Calculated properties

(010)-oriented CdO₂Zn surface (Cmc2₁, #36), 19.0 Å film
functional: r2SCAN meta-GGA
CBM depth below vacuum: 5.31 eV

CoFe₆Ge (P4/mmm, #123), aluminum on the cobalt site (Al_{Co}), 1 in 4
functional: r2SCAN meta-GGA
substitutional energy: -0.15 eV

ZrPtSe2Te2 (P3m1), neutral Zr vacancy (next to 6 Se), 36-atom cell, from the pure elements
functional: r²SCAN+rVV10
formation energy: 6.64 eV

Ge2O3 (R-3)
functional: r²SCAN+rVV10
ΔHf: -1.65 eV atom⁻¹

MoNb₂S₈Zr (Imm2, #44), neutral sulfur monovacancy (V_{S}) (site 4 of 4), 24-atom cell, from the pure elements
functional: r²SCAN+D3(BJ)
remark: doubtful: it includes the strain energy of another functional's geometry
formation energy: 2.36 eV

C₃Si₂Ti (Cm, #8), neutral carbon monovacancy (V_{C}) (site 4 of 6), 48-atom cell, from the pure elements
functional: r2SCAN meta-GGA
formation energy: 3.01 eV

Se₈SnTaZr₂, neutral tantalum on the zirconium site (Ta_{Zr}) (site 1 of 2) in a sheet, 36-atom cell
functional: DFT (PBEsol)
electronic density of states near the Fermi level (within about 0.4 eV): 0.283 states/eV per atom

(101)-oriented AlNNiO surface (P4/nmm, #129), 9.4 Å film
functional: HSE12s
remark: doubtful: it includes the strain energy of another functional's geometry
surface energy γ: 0.83 J/m²

(110)-oriented AlRu₂Ta₃ surface (P4/mmm, #123), 8.4 Å film
functional: r²SCAN+SOC
remark: doubtful: it includes the strain energy of another functional's geometry
surface energy γ: 2.27 J/m²

ScHfRhZn (P4mm), (110) surface, 6.9 Å film
functional: DFT (PBEsol)
calculated electronic band gap: 0.00 eV

CoMnSn₄ (C2/m, #12), nickel on the cobalt site (Ni_{Co}), 1 in 4
functional: r2SCAN meta-GGA
remark: doubtful
substitutional energy: -0.15 eV

scandium aluminate perovskite (Pnma, #62), cobalt on the scandium site (Co_{Sc}), 1 in 8
functional: evGW@r²SCAN
remark: doubtful
calculated widest band gap in the vicinity of the Fermi level: 4.699 eV

Cu₄Ge₃InSr₂ (P4̄m2, #115)
functional: r2SCAN meta-GGA
electronic density of states near the Fermi level (within about 0.4 eV): 0.414 states/eV per atom

(101̄0)-oriented Al₃PdZr₂ surface (P6₃/mmc, #194), 9.2 Å film
functional: HSE06 hybrid DFT
calculated electronic band gap: 0.00 eV

Cs₂KLi₃O₁₂Se₃ (Imm2, #44)
functional: DFT (PBEsol)
remark: doubtful: the cell and its end members may not have kept one structure
energy relative to the composition-weighted average of CsLiSeO₄ and KLiSeO₄ in their F4̄3m forms: -1.651 meV atom⁻¹

AsBiIn₄PSb (Pm, #6)
functional: r2SCAN meta-GGA
compression modulus: 49 GPa

CN₄Y₅ (R3̄m, #166)
functional: DFT (PBEsol)
compression modulus: 162 GPa

(112̄0)-oriented La₂O₆VZn surface (R3̄, #148), 5.6 Å film
functional: HSE06 hybrid DFT
CBM depth below vacuum: 2.08 eV

CeIrSb (Pnma, #62)
functional: r2SCAN meta-GGA
a-axis lattice constant: 7.287 Å
lattice constant b: 4.576 Å
lattice parameter c: 7.913 Å
measured: a = 7.351, b = 4.574, c = 7.935 Å (orthorhombic epsilon-TiNiSi type, powder, on the paper's own axes)

La2NiAu2 (C2/m), (010) surface, 6.0 Å film
functional: DFT (PBEsol)
electronic density of states near the Fermi level (within about 0.2 eV): 0.832 states/eV per atom

Sc6MnAs2 (P-62m), neutral O interstitial, 27-atom cell
functional: PBEsol+DMFT
largest persistent d-electron local moment in the paramagnet: 0.327 μB
max. instantaneous d moment: 2.151 μB

CsRbH2Br3Cl (C2)
functional: HSE06 hybrid DFT
theoretical density: 3.095 g/cm3
mean NN distance: 2.138 Å
a-axis lattice constant: 9.106 Å
lattice constant b: 10.84 Å
lattice parameter c: 6.993 Å
lattice parameter β (conventional cell): 129.6 deg

(112̄0)-oriented AlCaGaIr surface (R3m, #160), 4.3 Å film
functional: r2SCAN meta-GGA
mean NN distance: 2.555 Å
slab thickness d between the centres of the outermost atoms: 2.681 Å
smallest interatomic separation: 2.408 Å

(110)-oriented RuV₃ surface (Fm3̄m, #225), 8.4 Å film
functional: r2SCAN meta-GGA
mean NN distance: 2.509 Å
slab thickness d between the centres of the outermost atoms: 6.315 Å
smallest interatomic separation: 2.485 Å